{"formula": "Pt3Au4Sn7", "sg": "R-3m, No. 166", "xc": "r2SCAN+rVV10", "density [g/cm^3]": 12.16, "decomposition energy ΔE_d (compound minus competing phases) [meV/atom]": 33, "cohesive energy (E_coh) [eV/atom]": 4.44, "total density of states (TDOS) at E_F [per eV per atom]": 0.39}
{"formula": "TiNbCN", "sg": "R3m, No. 160", "xc": "anisotropic Eliashberg theory in PBEsol", "T_c (aniso. Eliashberg) [K]": 5.8}
{"formula": "Li2GeO3", "sg": "C2/c, No. 15", "xc": "PBE0", "net spin moment [μB/atom]": 0.00}
{"formula": "TiMo2", "sg": "I4/mmm, No. 139", "xc": "DFT (r2SCAN)", "formation energy [eV/atom]": -0.15}
{"formula": "LaAuSiH", "sg": "P3m1", "xc": "DFT (PBEsol)", "net spin moment [μB/atom]": 0.00}
{"formula": "ScTiN2", "sg": "P4/nmm, No. 129", "xc": "DFT (r2SCAN)", "volume [Å^3/atom]": 10.4}
{"formula": "TaO2(ClO2)", "sg": "P21, No. 4", "xc": "hybrid DFT (HSE06)", "theoretical energy gap [eV]": 3.76}
{"formula": "Li5Ir2PdPt2", "sg": "P-6m2, No. 187", "xc": "r2SCAN+rVV10", "net spin moment [μB/atom]": 0.00}
{"formula": "TaNbS", "sg": "P4/nmm, No. 129", "xc": "optB86b-vdW", "formation energy [eV/atom]": -0.72}
{"formula": "KNb3O8", "sg": "Cmcm", "xc": "DFT (r2SCAN)", "static dielectric constant ε_0": 16.5}
{"formula": "AgZn4Te4Br", "sg": "R3m", "xc": "DD-r2SCANH with spin-orbit coupling", "theoretical energy gap [eV]": 1.97}
{"formula": "CuPaCl6", "sg": "R3, No. 146", "xc": "DFT (r2SCAN)", "electronic contribution to the dielectric constant": 4.21, "frequency of the lowest-lying optical mode [cm⁻¹]": -22, "highest Γ-point phonon frequency including LO–TO splitting [cm⁻¹]": 326}
{"formula": "Ag3AsS3", "sg": "R3c, No. 161", "experiment": "volume = 20.98 Å³/atom (diffraction)", "xc": "DFT (r2SCAN)", "volume [Å^3/atom]": 21.7}
{"formula": "BiNbS2", "sg": "P-6m2", "xc": "r2SCAN+rVV10", "hyperbolic bandwidth [eV]": 0.65, "chroma": 6, "L* colour parameter": 72, "CIE a*": 5, "color coordinate b*": -3, "lowest plasma energy ħω_p over all polarisations [eV]": 1.57}
{"formula": "InAsF6", "sg": "R-3, No. 148", "xc": "r2SCAN+rVV10", "formation energy [eV/atom]": -2.29}
{"formula": "α-TeO2", "sg": "P41212", "experiment": "static permittivity = 23.4 (single crystal, 298 K)", "xc": "hybrid DFT (HSE06)", "static dielectric constant ε_0": 19.3}
{"formula": "wurtz-stannite Ag2CdSnS4", "experiment": "Ag2CdSnS4 (phase not stated): formation enthalpy = -383.3 kJ/mol (298 K)", "xc": "r2SCAN+rVV10", "formation energy [eV/atom]": -0.44}
{"formula": "YAlC", "sg": "Cmcm, No. 63", "xc": "DFT (r2SCAN)", "formation energy [eV/atom]": -0.33}
{"formula": "CsY(TeO3)2", "sg": "P21/c, No. 14", "xc": "DFT (r2SCAN)", "net spin moment [μB/atom]": 0.00}
{"formula": "Ga3IrSeS2", "sg": "Cm", "xc": "r2SCAN+rVV10", "static dielectric constant ε_0": 15.3}
{"formula": "NaPtP", "sg": "P213", "xc": "DFT (r2SCAN)", "net spin moment [μB/atom]": 0.00}
{"formula": "CaMgP2Se6", "sg": "R3, No. 146", "xc": "r2SCAN+rVV10", "volume [Å^3/atom]": 25.4}
{"formula": "LiIn3Bi", "sg": "I4mm, No. 107", "xc": "r2SCAN+rVV10", "volume [Å^3/atom]": 24.8}
{"formula": "Sc2HfSnB", "sg": "P4/mmm", "xc": "DFT (r2SCAN)", "theoretical energy gap [eV]": 0.00}